Calculated properties

compound & symmetry & case & lab value & method & remark & result \\
\hline
Hf$_3$TiO$_8$ & Fmm2 & zirconium at the hafnium position (4-fold site), 1-in-6 replacement & - & PBE & - & calculated widest gap near the Fermi level 3.425 eV; calculated gap between filled and empty levels 3.425 eV \\
MgZn3O4 & Pm-3m & - & Mg0.25Zn0.75O (alloy, wurtzite, P63mc): band gap 3.8 eV (film, 300 K, optical absorption) & PBE & - & calculated widest gap near the Fermi level 1.334 eV; calculated gap between filled and empty levels 1.334 eV \\
aluminum oxychloride & Pmmn & phosphorus at the oxygen position, 1-in-8 replacement & - & PBE0@PBE & - & calculated widest gap near the Fermi level 3.287 eV; calculated gap between filled and empty levels 1.861 eV; net spin moment of the cell 1 μB; largest spin moment on one atom 0.251 μB \\
Ge$_7$Si$_3$ & R3m & - & - & GFN1-xTB (tight binding) & - & calculated widest gap near the Fermi level 0.208 eV; calculated gap between filled and empty levels 0.208 eV \\
manganese selenide & C2/m & +2% biaxial strain in the (11-20) plane & unstrained MnSe (NaCl type, Fm-3m): band gap 2.5 eV & PBEsol & - & calculated widest gap near the Fermi level 0.219 eV; calculated gap between filled and empty levels 0.219 eV \\
HfSiC2 & P3m1 & N substituting for C (next to 4 Si), 25% N & - & HSE06 & - & calculated widest gap near the Fermi level 1.004 eV; calculated gap between filled and empty levels 0.000 eV \\
Cd2Zn4Se3Te3 & P3m1 & - & - & HSE06@PBE & - & calculated widest gap near the Fermi level 1.323 eV; calculated gap between filled and empty levels 1.323 eV \\
MoS2 & - & neutral Mo vacancy in a sheet, 36-atom cell & - & LAK & - & calculated widest gap near the Fermi level 0.561 eV; calculated gap between filled and empty levels 0.382 eV \\
Mg$_2$Zn$_2$S$_3$Se & P3m1 & neutral magnesium antisite on the zinc site (next to 1 S and 3 Se), 32-atom supercell & - & HSE06@PBE & - & calculated widest gap near the Fermi level 3.056 eV; calculated gap between filled and empty levels 3.056 eV \\
Cs$_2$SiSe$_3$ & C2/m & aluminum at the silicon position, 16.7% Al substitution & - & HSEsol & - & calculated widest gap near the Fermi level 2.799 eV; calculated gap between filled and empty levels 0.288 eV; net spin moment of the cell 1 μB; largest spin moment on one atom 0.151 μB \\
Ge$_3$Si$_3$N$_8$ & P-6 & gallium at the silicon position, 1-in-6 replacement & - & PBE+D3(BJ) & doubtful: the moment doesn't fit the electron count, so bands are partly filled on this k-mesh & calculated widest gap near the Fermi level 3.221 eV; calculated gap between filled and empty levels 0.000 eV \\
ScYO$_3$ & R3c & - & ScYO3 (phase not stated): band gap 5.8 eV (film, co-sputtered on Ge) & PBE & - & calculated widest gap near the Fermi level 4.658 eV; calculated gap between filled and empty levels 4.658 eV \\
Sn$_4$S$_7$Se & P1 & - & - & PBEsol+D3(BJ) & - & calculated widest gap near the Fermi level 0.980 eV; calculated gap between filled and empty levels 0.980 eV \\
trigonal K$_3$NaCr$_2$O$_8$ & - & - & - & PBE & - & calculated widest gap near the Fermi level 2.954 eV; calculated gap between filled and empty levels 2.954 eV \\
ScInSiGeO$_7$ & P1 & neutral germanium self-interstitial, 33-atom supercell & - & HSE03 & - & calculated widest gap near the Fermi level 2.979 eV; calculated gap between filled and empty levels 2.979 eV \\
Al2AsSb & P1 & - & - & HSE06+D3(BJ) & - & calculated widest gap near the Fermi level 1.236 eV; calculated gap between filled and empty levels 1.236 eV \\
Mg$_2$Cd$_2$ZnHgTe$_6$ & C2 & indium at the cadmium position (site 2 of 2), 16.7% In substitution & - & r2SCAN+rVV10 & - & calculated widest gap near the Fermi level 1.210 eV; calculated gap between filled and empty levels 0.000 eV \\
Na$_6$AsPS$_8$ & P-4 & neutral sodium vacancy (site 3 of 4), 32-atom supercell & - & LAK & - & calculated widest gap near the Fermi level 2.506 eV; calculated gap between filled and empty levels 0.000 eV \\
CaC2-type barium peroxide & - & strontium at the barium position, 1-in-8 replacement & - & PBEsol & - & calculated widest gap near the Fermi level 2.143 eV; calculated gap between filled and empty levels 2.143 eV \\
LiGe$_2$N$_3$ & Cmc2$_1$ & neutral germanium vacancy, 36-atom supercell & undoped LiGe2N3 (Cmc21): band gap 4.16 eV & HSE06 & - & calculated widest gap near the Fermi level 1.884 eV; calculated gap between filled and empty levels 0.917 eV; net spin moment of the cell 4 μB; largest spin moment on one atom 1.178 μB \\
zinc-blende indium phosphide & - & - & band gap 1.35 eV (sphalerite, at Γ) & HSE06@PBE & - & calculated widest gap near the Fermi level 1.324 eV; calculated gap between filled and empty levels 1.324 eV \\
Ge$_2$TeSe & R3m & iodine at the tellurium position (site 2 of 2), 1-in-8 replacement & - & revPBE & - & calculated widest gap near the Fermi level 0.557 eV; calculated gap between filled and empty levels 0.000 eV \\
BiSbTe$_3$ & R-3m & - & - & rSCAN & - & calculated widest gap near the Fermi level 0.239 eV; calculated gap between filled and empty levels 0.239 eV \\
Sn$_2$Si$_3$Ge$_5$ & Cm & - & - & r2SCAN & - & calculated widest gap near the Fermi level 0.486 eV; calculated gap between filled and empty levels 0.486 eV \\
BaCaF$_2$Cl$_2$ & P4mm & - & - & HSE06@PBE & - & calculated widest gap near the Fermi level 6.449 eV; calculated gap between filled and empty levels 6.449 eV \\
zinc-blende GaP & F-43m & - & band gap 2.24 eV (sphalerite, 298 K) & AM05 & - & calculated widest gap near the Fermi level 1.595 eV; calculated gap between filled and empty levels 1.595 eV \\
YScIn$_2$N$_4$ & R-3m & - & - & HSE03 & - & calculated widest gap near the Fermi level 2.781 eV; calculated gap between filled and empty levels 2.781 eV \\
HZO & P-4m2 & neutral oxygen vacancy (next to 2 Zr), 24-atom supercell & - & B3LYP & - & calculated widest gap near the Fermi level 3.312 eV; calculated gap between filled and empty levels 2.513 eV \\
cristobalite silica & P4$_1$2$_1$2 & - & SiO2 (quartz, P3121): band gap 9.0 eV (approximate) & rSCAN & - & calculated widest gap near the Fermi level 6.279 eV; calculated gap between filled and empty levels 6.279 eV \\
BiSb$_3$SeTe$_5$ & Cm & - & - & r2SCAN+rVV10 & - & calculated widest gap near the Fermi level 0.211 eV; calculated gap between filled and empty levels 0.211 eV \\
InAlPSb & R3m & germanium at the phosphorus position, 1-in-7 replacement & - & LDA & - & calculated widest gap near the Fermi level 0.350 eV; calculated gap between filled and empty levels 0.000 eV \\
In$_2$GaPAs$_2$ & Imm2 & neutral arsenic antisite on the phosphorus site, 30-atom supercell & - & HSE03 & - & calculated widest gap near the Fermi level 0.735 eV; calculated gap between filled and empty levels 0.735 eV \\